DFT results

HSE12s+SOC gives Ba2CoAgC (P4/mmm) (at 1.5 GPa) (remark: doubtful: the cells may be in different spin or electronic states, so their differences needn't come from the stated change) a volume of 24.3 Å³/atom.

PET-OMat-S (machine-learned potential) predicts that NbRhBi (F-43m) has a volume of 21.5 Å³/atom.

N12 predicts that Cd3Hg3Se5Te (P3m1) ((10-10) biaxial strain, ε = -0.5%) has a volume of 29.8 Å³/atom.

r2SCAN-L gives ZrSe (P63/mmc) a volume of 20.1 Å³/atom.

HSE predicts that KGeO6I (P312) (uniaxially strained by +2.4% along [1-100]) has a volume of 14.9 Å³/atom.

GGA-PBEsol gives Mg2HfZr3In6 (I4mm) a volume of 21.4 Å³/atom.

GGA-PBEsol predicts that CoSnO3 (R-3) has a volume of 11.2 Å³/atom.

GGA-PBEsol predicts that TiTa2Al4 (I4/mmm) has a volume of 16.8 Å³/atom.

HSE gives Ba2AlBiO6 (Fm-3m) a volume of 13.2 Å³/atom.

r²SCAN predicts that Ta2NbCN2 (Cm) has a volume of 11.0 Å³/atom.

WC gives K2Te (Fm-3m) (+4.5% uniaxial strain along [001]) a volume of 45.5 Å³/atom. When unstrained K2Te (Fm-3m) is measured, the volume is 45.15 Å³/atom (diffraction).

GGA-PBEsol predicts that MgCdHgSe3 (P-4m2) has a volume of 27.7 Å³/atom.

rVV10 gives primitive-mixed CuAu Cu2ZnSnS4 ((001) biaxial strain, ε = -2.4%) a volume of 20.3 Å³/atom. Experiment gives unstrained Cu2ZnSnS4 (I-4) a volume of 20.02 Å³/atom (293 K, diffraction).

WC predicts that Ca2LaNbO6 (R-3) has a volume of 14.3 Å³/atom.

GGA-PBEsol predicts that Tl2PbCl4 (C2/m) has a volume of 33.7 Å³/atom.

DFT-LDA predicts that TiAlC2 (P4/mmm) has a volume of 9.6 Å³/atom.